First-principles data

An isolated sheet of Pt₃Se₄Te₂ [P3m1, trigonal] (2-layer-thick film) was studied in r2SCAN (remark: doubtful), where its work function equals 4.98 eV.
a CHf₄N₂(100) slab [I4/mmm, tetragonal] (11.2 Å thick) was studied in WC, where its work function equals 2.62 eV.
a Cr₃SeTe₂(112̄0) slab [P6̄m2, hexagonal] (5.7 Å thick) was studied in PBEsol, where its work function equals 4.25 eV.
B substituting for C in a sheet of C (under +2% of biaxial strain in its plane, 12.5% B) was studied in LDA (remark: doubtful), where its work function equals 5.84 eV.
a C11b Ni₂Ta(001) slab (3.9 Å thick) was studied in PBEsol, where its work function equals 4.98 eV.
Within PBE, a (001) slab of SiTi (approximately 10 Å thick, with Al on the outermost Si sites) is found to have a work function of 4.20 eV.
a Co₂Ni₂Pd(110) slab [I4mm, tetragonal] (3.5 Å thick) was studied in r2SCAN, where its work function equals 4.79 eV.
The (001) surface of TiTa2Si6 [C222] (6.6 Å film) was studied in vdW-DF2, where its work function equals 4.07 eV.
A (101̄0) slab of CuSn (roughly 7 angstroms thick) was studied in PBEsol, where its work function equals 4.27 eV.
Within WC, a (001) film of Co3Pd2 (about 8 Å thick ({210} on the underlying cubic axes), with Cu for the outermost Pd) is found to have a work function of 4.51 eV.
Within PBE+D3(BJ), an isolated sheet of 2H-S₂Ta [P6₃/mmc, hexagonal] (3-layer-thick film) is found to have a work function of 5.93 eV. Measurements on S2Ta (P63/mmc) find a work function of 5.6 eV.
Within PBEsol, a HfN₂Zr(010) slab [C2/m, monoclinic] (6.4 Å thick) is found to have a work function of 3.27 eV.
a Cu(001) slab (5.5 Å thick) was studied in PBEsol, where its work function equals 4.75 eV. In the lab, it shows a work function of 4.59 eV (fcc, single crystal, (001) face).
a Sc₂Y(112̄0) slab [R3̄m, rhombohedral] (6.7 Å thick) was studied in PBEsol, where its work function equals 3.05 eV.
Within r2SCAN, the (110) surface of TaVRu2 [P4/mmm] (10.3 Å film) is found to have a work function of 4.70 eV.
The (0001) surface of hexagonal Na3Bi [P63/mmc] (19.3 Å film) was studied in PBEsol, where its work function equals 2.86 eV.